Simulation summary

rhombohedral BeHgZn2S4 (R3m, #160) by r²SCAN-L => volume per atom 19.7 Å³ per atom
rock-salt scandium monoselenide (Fm-3m, #225), (110) in-plane biaxial strain of -0.75% by GGA-PBEsol => volume per atom 19.5 Å³ per atom [measured: unstrained ScSe (Fm-3m): volume 20.09 Å³/atom (diffraction)]
orthorhombic V3Cu (Cmmm, #65), under 5 GPa pressure by HSE => volume per atom 12.4 Å³ per atom
orthorhombic AgInSTe (I2_12_12_1, #24) by N12 => volume per atom 28.4 Å³ per atom
tetragonal NiAgIn4 (P4/mmm, #123) by LDA => volume per atom 20.5 Å³ per atom
rhombohedral lithium hydride (LiH) (R3m, #160) by rev-vdW-DF2 => volume per atom 8.2 Å³ per atom [measured: LiH (Fm-3m): volume 8.45 Å³/atom (diffraction)]
rhombohedral gallia (Ga2O3) (R-3, #148), under 3 GPa pressure by GGA-PBEsol => volume per atom 10.0 Å³ per atom [measured: Ga2O3 (C2/m) at ambient pressure: volume 10.44 Å³/atom (273 K, diffraction)]
Al3B4N7 (R3m), at 10 GPa by GGA-PBEsol => volume per atom 7.6 Å³ per atom
monoclinic K3MgCdBiO6 (C2, #5) by r²SCAN => volume per atom 14.5 Å³ per atom
rhombohedral ScGaO3 (R-3, #148) by r²SCAN => volume per atom 10.6 Å³ per atom
MoRh (P4/mmm) by r²SCAN => volume per atom 14.5 Å³ per atom
rhombohedral In3Al2P2As3 (R3m, #160), (0001) in-plane biaxial strain of +0.5% by B3LYP => volume per atom 26.3 Å³ per atom